Formula & Symmetry & Theory & Cell volume per atom [Å3/atom] & experiment \\
\hline
MnPSc & P-62m, no. 189 & r²SCAN & 15.4 & - \\
Cu2InLaO4 & P-3m1, no. 164 & r²SCAN & 16.0 & - \\
Ca2NiPtSn4 & Amm2 & r²SCAN & 22.5 & - \\
Ca2Ni6PSi & R-3m, no. 166 & r²SCAN & 15.3 & - \\
C16H32CuN14O6 & P-1, no. 2 & r2SCAN+rVV10 & 8.7 & - \\
MgTl2Po2 & Ibam & r2SCAN+rVV10 & 36.0 & - \\
H4KRbZn & Cmcm, no. 63 & r²SCAN & 18.3 & - \\
CrLi5Mn2O8 & C2/m, no. 12 & r2SCAN+U & 8.3 & - \\
FePtSb2Ti2 & I-42d, no. 122 & r²SCAN & 18.3 & - \\
(NH4)2ReBr6 & Fm-3m & r2SCAN+rVV10 & 16.2 & volume = 16.50 Å³/atom (diffraction) \\
Cr2K2O6Sn & C2/m, no. 12 & r2SCAN+U & 13.7 & - \\
ordered Hg0.5Zn0.5S & Pna2_1, no. 33 & r²SCAN & 22.5 & - \\